Task: estimate the r2SCAN result for rock-salt zirconium nitride.
Answer: volume 12.1 Å³ per atom
In the lab, ZrN (Fm-3m) shows a volume of 11.99 Å³/atom (diffraction).

Q: What does rVV10 give for C2Cl4N3P in Cmcm (at a pressure of 2 GPa) (remark: doubtful)?
A: The mean electron mass is 2.72 electron masses.

Q: What does SevenNet-0 (machine-learned potential) give for NiAu5Ag2 in I4/mmm?
A: The volume is 17.2 Å³ per atom.

Q: What does PET-OMAD-S (machine-learned potential) give for TiNbGe2Si2 in C2 (uniaxial [010] strain of -2.4%)?
A: The volume is 14.6 Å³ per atom.

Task: estimate the r2SCAN result for chromium nitride in P6_3/mmc (uniaxial [1-100] strain of -3%).
Answer: mean transverse strain 0.650 %

Q: What does evGW0@r2SCAN give for Hf2ZrGeO8 in C2/m?
A: The calculated band gap is 4.45 eV.

Task: estimate the r2SCAN result for CmPt2 in Fd-3m (uniaxial [111] strain of -0.5%).
Answer: density of states within about 0.2 eV of the Fermi level 0.389 states/eV per atom, spin polarisation near the Fermi level 21.48 % and largest spin moment on one atom 6.586 μB

Task: estimate the HSE06 result for AgInSeTe in R3m (-1.2% isotropic strain within the (0001) plane).
Answer: calculated band gap 0.00 eV

Q: What does HSE06+D3 give for xenon in P6_3/mmc?
A: The lattice constant a is 4.671 Å, the lattice constant c is 7.636 Å, the density is 3.022 g/cm³, the mean distance to the nearest neighbour is 4.671 Å, the shortest distance from Xe to its first shell of neighbours is 4.671 Å and the longest distance from Xe to its first shell of neighbours is 4.674 Å.
Experiment gives Xe (P63/mmc) a = 4.34 Å (film, 26 K). Experiment gives Xe (solid, Fm-3m) a density of 3.6 g/cm³.

Q: What does HSE06 give for ordered Hf0.5Ti0.5GeO4 in Imm2 (+0.75% isotropic strain within the (001) plane)?
A: The longest distance from Ge to its first shell of neighbours is 2.025 Å and the strain normal to the (001) plane is -0.478 %.

Task: estimate the MGGAC result for CrCoPt2 in P4/mmm (+4.5% biaxial strain in the (001) plane, other dimensions held).
Answer: net moment 1.41 μB per atom

Task: estimate the vdW-DF result for Na2CuF4 in P2_1/c ((010)-plane biaxial strain: +2.4%, cell clamped out of plane).
Answer: net moment 0.14 μB per atom

Q: What does HSE06 give for ErCoC in P4_2/mmc (uniaxial [100] strain of -0.8%)?
A: The net moment is 1.55 μB per atom.

Task: estimate the r2SCAN result for ScPt2Cd in P4/mmm.
Answer: energy of formation -0.86 eV per atom

Task: estimate the r2SCAN result for ZnPdAg3 in Cm.
Answer: calculated band gap 0.00 eV

Task: estimate the r2SCAN result for CuBS2 in I-42d (sheared by +3.38% between the [110] and [001] axes).
Answer: energy relative to the unstrained cell 4.374 meV/atom and shear stress 2.956 GPa